First-principles data

According to r2SCAN, BaSr2Mn2Si4O14 in C2, #5 has an atomic volume of 12.8 Å³ per atom. Experimentally, it has a volume of 12.64 Å³/atom (diffraction). According to HSE06, Cs4Co2SeS3F2 in Cm, #8 has an atomic volume of 22.7 Å³ per atom.